First-principles data

[r2SCAN+rVV10] AsV (space group I4_1md, No. 109) (remark: the magnetic order is undecided): site magnetic moment (max.) = 0.68 Bohr magnetons, saturation magnetization = 0.00 T, Fermi-level spin polarization magnitude = 0.00 %, magnetic energy difference ΔE = E_other − E_FM (lowest-energy other order) = -4 meV per magnetic atom
[DFT (r2SCAN)] As2CoCu5Se4 (space group P-6m2, No. 187) (remark: the magnetic order is undecided): site magnetic moment (max.) = 2.10 Bohr magnetons, saturation magnetization = 0.13 T, Fermi-level spin polarization magnitude = 31 %
[DFT (r2SCAN)] TiCr2B4 (space group Immm): site magnetic moment (max.) = 1.34 Bohr magnetons, saturation magnetization = 0.00 T, Fermi-level spin polarization magnitude = 0.00 %, magnetic energy difference ΔE = E_other − E_FM (lowest-energy other order) = -49 meV per magnetic atom
[r2SCAN+U] CuO6Ru2 (space group Immm, No. 71): site magnetic moment (max.) = 1.11 Bohr magnetons, saturation magnetization = 0.00 T
[r2SCAN+rVV10] Ag8Cd3MnS4SiSn3Te12 (space group Pm, No. 6): site magnetic moment (max.) = 4.24 Bohr magnetons, saturation magnetization = 0.00 T, magnetic energy difference ΔE = E_other − E_FM (lowest-energy other order) = -7 meV per magnetic atom
[DFT (r2SCAN)] Ru5SrTa4 (space group P4/mmm, No. 123) (remark: the magnetic order is undecided): site magnetic moment (max.) = 0.46 Bohr magnetons, saturation magnetization = 0.11 T, Fermi-level spin polarization magnitude = 25 %, magnetic energy difference ΔE = E_other − E_FM (lowest-energy other order) = 1 meV per magnetic atom
[DFT (r2SCAN)] Mn4Co4Ni4GeSi3 (space group P4mm): site magnetic moment (max.) = 3.46 Bohr magnetons, saturation magnetization = 1.32 T, Fermi-level spin polarization magnitude = 20 %, magnetic energy difference ΔE = E_other − E_FM (lowest-energy other order) = 59 meV per magnetic atom
[DFT (r2SCAN)] VWSb (space group I4/mmm): site magnetic moment (max.) = 0.65 Bohr magnetons, saturation magnetization = 0.00 T, Fermi-level spin polarization magnitude = 0.00 %, magnetic energy difference ΔE = E_other − E_FM (lowest-energy other order) = -9.3 meV per magnetic atom
[DFT (r2SCAN)] FeCu (space group Cmme): site magnetic moment (max.) = 2.89 Bohr magnetons, saturation magnetization = 0.00 T, Fermi-level spin polarization magnitude = 0.00 %, magnetic energy difference ΔE = E_other − E_FM (lowest-energy other order) = -6 meV per magnetic atom; vs expt.: Fe0.5Cu0.5 (alloy, Fm-3m): ordered moment = 2.35 μB (for Fe, low-temperature saturation magnetization); FeCu (alloy, Fm-3m): saturation moment per atom = 1.162 μB (0 K, saturation magnetization)
[DFT (r2SCAN)] Li14MnN5 (space group Cmmm, No. 65): site magnetic moment (max.) = 3.17 Bohr magnetons, saturation magnetization = 0.00 T, magnetic energy difference ΔE = E_other − E_FM (lowest-energy other order) = -202 meV per magnetic atom
[r2SCAN+rVV10] Ba2La2Sb3 (space group I2_13, No. 199): site magnetic moment (max.) = 0.20 Bohr magnetons, saturation magnetization = 0.04 T, Fermi-level spin polarization magnitude = 76 %, magnetic energy difference ΔE = E_other − E_FM (lowest-energy other order) = 16 meV per magnetic atom
[DFT (r2SCAN)] CrMgN4Zr2 (space group I4/mmm, No. 139): site magnetic moment (max.) = 2.59 Bohr magnetons, saturation magnetization = 0.39 T, Fermi-level spin polarization magnitude = 33 %, magnetic energy difference ΔE = E_other − E_FM (lowest-energy other order) = 38.2 meV per magnetic atom